Computed values

Compound, Symmetry, Case, Theory, Calculated band gap [eV], expt.
Ba2Sr2TiGeS8, Pm, on the lattice of Ba2Sr2PbGeS8, MS1, 2.69, -
PdCu₂Al₃, "P4/mmm, no. 123", biaxially strained by -0.8% in the (001) plane, revTPSS, 0.00, -
orthorhombic BaSi₂, "Pnma, no. 62", "+3.6% (100) biaxial strain, out-of-plane dimension fixed", GW (G₀W₀@r²SCAN), 1.57, unstrained BaSi2 (Pnma): band gap = 1.24 eV (diffuse reflectance)
LiBa2CuAs2, P-6m2, -, DFT-r2SCAN, 0.67, -
Cd5SeTe4, I-4, +6.75% shear strain between [110] and [001], DFT (LDA), 0.22, "unstrained Cd5SeTe4 (alloy, F-43m): band gap = 1.43 eV (photoluminescence)"
TaCuSi, P63/mmc, -, DFT-HSE06, 0.00, -
Hf₂CN, "P4/mmm, no. 123", -, DFT-PBEsol, 0.00, -
C₂H₆Br₅SeTa, "Cmc2₁, no. 36", biaxially strained by +1.6% in the (100) plane, rVV10, 1.87, -